DFT results

MACE-MPA-0+D3(BJ) (machine-learned potential) run on wurtzite InSb in P6₃mc, -0.8% biaxial strain in the (0001) plane (remark: without LO-TO splitting) finished: top zone-centre optical mode = 184 cm-1; vs lab value: unstrained InSb (zincblende, F-43m): highest zone-centre phonon = 179.6 cm⁻¹ (300 K, polarized micro-Raman)